{"formula": "Ca2CoFeO6", "sg": "P21/c", "case": "transition: Curie", "xc": "PBE+U linear response", "linear-response Curie–Weiss temperature Θ_CW [K]": 544, "spin-wave bandwidth (linear response) [meV]": 207}
{"formula": "LiVOF", "sg": "P4/mmm", "case": "transition: Néel", "xc": "PBE+U linear response", "linear-response Curie–Weiss temperature Θ_CW [K]": -690, "spin-wave bandwidth (linear response) [meV]": 74, "spin-wave speed c from linear-response exchange parameters [km s⁻¹]": 22.3}
{"formula": "SrFeVO5", "sg": "C2/c", "case": "transition: Néel", "xc": "r²SCAN linear response", "linear-response Curie–Weiss temperature Θ_CW [K]": -739, "spin-wave bandwidth (linear response) [meV]": 90, "spin-wave speed c from linear-response exchange parameters [km s⁻¹]": 47.6}
{"formula": "defect chalcopyrite manganese selenogallate", "xc": "r²SCAN linear response", "linear-response Curie–Weiss temperature Θ_CW [K]": -40, "lab value": "Curie-Weiss temperature -23 K (give or take 2, by magnetic susceptibility, on a powder)"}
{"formula": "PdVF7", "sg": "P-1", "xc": "r²SCAN linear response", "linear-response Curie–Weiss temperature Θ_CW [K]": -340}
{"formula": "Co5H", "sg": "I4/m", "case": "transition: Curie", "xc": "PBE linear response", "linear-response Curie–Weiss temperature Θ_CW [K]": 1716, "spin-wave bandwidth (linear response) [meV]": 962}
{"formula": "CsVBr3", "sg": "P63/mmc", "case": "transition: Néel", "xc": "r²SCAN linear response", "linear-response Curie–Weiss temperature Θ_CW [K]": -346}
{"formula": "NiCoSe2", "sg": "P-3m1", "case": "transition: Curie", "xc": "r²SCAN linear response", "linear-response Curie–Weiss temperature Θ_CW [K]": 249, "spin-wave bandwidth (linear response) [meV]": 88, "spin stiffness D from linear-response theory [meV Å²]": 627}